DFT results

Compound & Space group & System & Theory & Remark & Result & observed \\
\hline
chalcopyrite zinc germanium diarsenide & I-42d & ε = -3% along [100], all other strain components zero & HSE06 & - & mean NN distance 2.425 angstrom; shortest center-to-vertex distance in the Zn coordination polyhedron 2.439 angstrom; maximum first-shell bond length around zinc 2.440 angstrom & - \\
RbRhS2 & P-3m1 & - & HSE06 & - & calculated E$_{g}$^dir 2.496 eV & - \\
hcp gold & P6$_{3}$/mmc & - & BLYP & - & atomic volume 19.6 Å³ per atom & volume 17.77 Å³/atom (diffraction) \\
MgHg$_{3}$S$_{4}$ & C2/m & - & TM & - & directionally averaged hole effective mass (harmonic mean) 0.463 m0 & - \\
Fe$_{5}$Co & P-62m & - & PBEsol & - & electronic density of states near the Fermi level (within about 0.4 eV) 1.366 states/eV per atom; highest phonon frequency at q = 0 for the cell used in the calculation 349.1 cm-1; alloy formation energy referenced to the P63/mmc phases of cobalt and iron 20.65 meV/atom & - \\
Al$_{5}$N$_{4}$P & I-4m2 & - & HSE06 & - & lowest zone-center optical phonon frequency (negative if imaginary) 139.5 cm-1 & - \\
Pb$_{2}$Sn$_{2}$SeTe$_{3}$ & R3m & +0.5% isotropic strain within the (0001) plane & HSE06 & - & unit-cell edge length a 4.505 angstrom; c-axis length 43.88 angstrom; ρ$_{calc}$ 7.192 g/cm^3; mean NN distance 3.146 angstrom; relative change in the (0001) interplanar spacing -0.988 % & - \\
ScNbSn & P4/nmm & - & r2SCAN & - & electronic density of states near the Fermi level (within about 0.4 eV) 0.769 states/eV per atom; highest phonon frequency at q = 0 for the cell used in the calculation 232.3 cm-1 & - \\
hcp indium metal & - & - & LDA & - & electronic density of states near the Fermi level (within about 0.2 eV) 0.445 states/eV per atom; mean magnitude of the group velocity on the Fermi surface 14.35 10⁵ m/s & - \\
K$_{2}$ZnPbO$_{4}$ & P2/m & - & HISS+SOC & - & lowest zone-center optical phonon frequency (negative if imaginary) 85.95 cm-1 & - \\
VMoSi$_{4}$ & C2/m & - & r2SCAN & - & electronic density of states near the Fermi level (within about 0.2 eV) 0.333 states/eV per atom; direction-averaged ω$_{p}$ 3.655 eV; direction-averaged ρλ 16.98 10⁻¹⁶ Ω m² & - \\
MgCdZn3O5 & R3m & - & HSE06 & - & unit-cell edge length a 3.285 angstrom; c-axis length 40.79 angstrom; ρ$_{calc}$ 5.395 g/cm^3; mean NN distance 1.986 angstrom & - \\
Mg$_{3}$Mn$_{3}$Se$_{4}$Te$_{2}$ & P3m1 & +1% isotropic strain within the (0001) plane & PBEsol & not the ground state & net spin moment 1.24 μ_B/atom & - \\
M'-type yttrium orthotantalate & - & strained +3% in shear between [010] and [100] & HSE06 & - & calculated E$_{g}$^dir 6.121 eV; E$_{strained}$ − E$_{unstrained}$ 2.547 meV/atom; shear stress 2.209 GPa & unstrained YTaO4 (C2/c): band gap 5.0 eV (transmittance) \\
FrLuS2 & P63/mmc & - & r2SCAN+D3(BJ) & - & formation enthalpy -2.13 eV/atom & - \\
L12 CrPd3 & Pm-3m & +6.75% shear strain between [110] and [001] & r2SCAN & not the ground state; without LO-TO splitting & maximum zone-center phonon frequency (no LO-TO splitting) 237 cm-1 & - \\